{"compound": "Fe4Ni (0 1 0) surface", "space_group": "Fmmm, orthorhombic", "method": "r2SCAN", "γ_surf [J/m²]": 2.40}
{"compound": "CaSO4", "space_group": "Cmcm", "method": "a hybrid's calculation of manganese's light (HSE06 ΔSCF on r²SCAN+U's structure, scaled to measurement)", "emission energy Eem of Mn²⁺ [eV]": 2.194}